Calculated properties

[PBEsol] MgRuGa (space group Pmmm): volume = 18 Å³ per atom
[r²SCAN] MgS (space group P63mc): volume = 23 Å³ per atom [observed: MgS (Fm-3m): volume = 17.61 Å³/atom (diffraction)]
[HSE06] Al₃RhS₆ (space group R3̄): volume = 17 Å³ per atom
[PET-OMAD-S (machine-learned potential)] anatase hafnium dioxide (space group I4₁/amd), at 6 GPa: volume = 13 Å³ per atom [observed: HfO2 (P21/c) at ambient pressure: volume = 11.53 Å³/atom (diffraction)]
[CAM-B3LYP] In₃BP₂As₂ (space group Amm2): volume = 23 Å³ per atom
[optPBE-vdW] Nb₂SiGeSe₂ (space group P4̄m2): volume = 20 Å³ per atom
[r²SCAN] La5LuBi2O6 (space group Cm): volume = 22 Å³ per atom
[LDA] HgZr₅ (space group P4/mmm): volume = 21 Å³ per atom
[r²SCAN] MoMgN₂ (space group P6₃/mmc): volume = 10 Å³ per atom [observed: volume = 9.68 Å³/atom (298 K, diffraction)]
[optPBE-vdW] SnBe₂GeP₂As₂ (space group C2): volume = 20 Å³ per atom
[r2SCAN+D3(BJ)] fluorite-type strontium dichloride: volume = 28 Å³ per atom [observed: volume = 28.30 Å³/atom (diffraction)]
[r²SCAN] InB3N4 (space group P-43m): volume = 8 Å³ per atom
[BEEF-vdW] Al₅As₃Sb₂ (space group Imm2): volume = 26 Å³ per atom
[PBEsol] D019 Ti3In (space group P63/mmc): volume = 17 Å³ per atom
[PBEsol] hafnium germanate (HfGeO₄) (space group Cmmm): volume = 11 Å³ per atom [observed: HfGeO4 (I41/a): volume = 10.34 Å³/atom (diffraction)]
[PBEsol] Zn₃CdTe₂S₂ (space group Amm2): volume = 25 Å³ per atom
[r²SCAN] InZnAuBa (space group R3m): volume = 28 Å³ per atom
[PBEsol] gamma′-trinickel aluminide (space group Pm3̄m), +1% uniaxial strain along [001]: volume = 11 Å³ per atom
[PET-OMAD-S+D3(BJ) (machine-learned potential)] Sr₂SCl₂ (space group P3̄m1): volume = 26 Å³ per atom
[r2SCAN-L] GaAl₃As₃Bi (space group R3m): volume = 25 Å³ per atom
[PBEsol] BiNaSe₂ (space group R3̄m): volume = 26 Å³ per atom
[r²SCAN] SrPtGe2 (space group R-3m): volume = 22 Å³ per atom
[OFR2] Al₄N₃P (space group P3m1), at 3 GPa: volume = 12 Å³ per atom
[GAM] antiperovskite Mg₃NAs (space group Pm3̄m): volume = 16 Å³ per atom